Simulation summary

Calculations on defect chalcopyrite ZnGa₂Se₄ with PET-OMat-S (machine-learned potential) yield a volume of 25.1 Å³ per atom. With PBE, we obtain for CsDyMnSe₃ (space group Cmcm) a volume of 31.6 Å³ per atom. With PET-OMat-S+D3(BJ) (machine-learned potential), we obtain for ScAlO₃ (space group Cm) a volume of 11.2 Å³ per atom. As measured, ScAlO3 (Pnma) has a volume of 9.30 Å³/atom (293 K, diffraction). With rev-vdW-DF2, we obtain for GaBNAs (space group P3m1) a volume of 14.2 Å³ per atom. Calculations on cubic Rb₃Bi (+1.6% strain applied along the [110] axis) with r²SCAN yield a volume of 45.9 Å³ per atom. With PET-OMat-S (machine-learned potential), we obtain for Mg3ZnO4 (space group Pm-3m) (-3% uniaxial strain along [111]) a volume of 9.6 Å³ per atom. With PBEsol, we obtain for RuRhAl (space group Pmmm) a volume of 16.3 Å³ per atom. Calculations on BaSr₂Hf₃O₉ (space group P4/mmm) with PBEsol yield a volume of 13.9 Å³ per atom.